Simulation summary

With DFT (r2SCAN), we obtain for trigonal IrLiSe2 in P-3m1 (P = 4 GPa) a volume per atom of 17.2 Å3/atom.
Calculations on W5Ag3 in C2/m with EAM (force field) yield a volume per atom of 17.0 Å3/atom.
With DFT (PBEsol), we obtain for cubic Sc4SrBaO8 in F-43m a volume per atom of 14.4 Å3/atom.
Calculations on FeCoNi6B4 in Amm2 with DFT (PBEsol) yield a volume per atom of 8.5 Å3/atom.
Calculations on rhombohedral boron subnitride B13N2 with DFT (PBEsol) yield an E_form of -0.24 eV/atom.
With PET-OMAD-S (machine-learned potential), we obtain for CuIn3Sb2Te2 in P-4m2 an incompressibility of 45 GPa.
With DFT (r2SCAN), we obtain for cubic CoLiNa2H6 in Fm-3m a G_VRH of 38.38 GPa, a Young's modulus (Voigt–Reuss–Hill average) of 89.66 GPa, an elastic stiffness coefficient c11 of 86.64 GPa, an elastic stiffness coefficient c12 of 24.21 GPa and an elastic stiffness coefficient c44 of 44.06 GPa.
With MACE-MPA-0 (machine-learned potential), we obtain for rhombohedral Ni3IrTa3Si5 in R3m an E_form of -0.27 eV/atom.
With PET-OMat-S+D3(BJ) (machine-learned potential), we obtain for orpiment (arsenic trisulfide) in P2_1/c (biaxially strained by +1% in the (010) plane) an energy difference ΔE with respect to the unstrained lattice of 1.187 meV per atom and an avg. in-plane stress (+ = tension) of 0.831 GPa.
With PET-MAD-S 1.6 (machine-learned potential), we obtain for triclinic silver dimolybdate (biaxially strained by +1% in the (100) plane) a volume per atom of 13.7 Å3/atom. When unstrained Ag2Mo2O7 (P-1) is measured, the volume is 13.36 Å³/atom (diffraction).
Calculations on monoclinic NiMn2PdPt2Fe2 in C2/m with r2SCAN+rVV10 yield a computed band gap Eg of 0.00 eV.
Calculations on tetragonal Zn4CsN2As in P4/mmm with DFT (r2SCAN) yield a 589 nm reflectivity of 29.82 %, an index of refraction at 589 nm of 3.373, a k (589 nm) of 0.320, an index of refraction at 193 nm of 1.391 and a k (193 nm) of 1.834.
Calculations on trigonal Ni12Zr2Si7 in P-3 (biaxially strained by -1.2% in the (11-20) plane) with hybrid DFT (HSE06) yield a DOS near EF (about ±0.4 eV) of 0.335 states/eV per atom, an energy difference ΔE with respect to the unstrained lattice of 3.091 meV per atom and an avg. in-plane stress (+ = tension) of -3.565 GPa.
Calculations on C13H10N4O5 in C2 (-1.5% biaxial strain in the (010) plane) with rVV10 (remark: doubtful) yield a hole conductivity effective mass (directional harmonic mean) of 2.897 m0.
Calculations on tetragonal Zn2Ir4TiHf in I4mm with DFT (PBEsol) yield a DOS near EF (about ±0.4 eV) of 0.346 states/eV per atom and a relative energy vs. the P4/mmm ordering with 100% heteroatomic pairs of 54.70 meV per atom.
Calculations on karrooite (magnesium dititanate) in Cmcm (+3.6% shear, axes [010] and [100]) with DFT (PBEsol) yield a computed band gap Eg of 2.82 eV. In the lab, unstrained MgTi2O5 (Cmcm) shows a band gap of 3.6 eV (298 K).